First-principles data

SrPbO3 (space group I4/mcm) was studied in r2SCAN, where its ΔH_f equals -1.90 eV per atom. As measured, SrPbO3 (Pnma) has a formation enthalpy of -949.4 kJ/mol (powder, 298.15 K, isoperibol solution calorimetry in 6M HCl).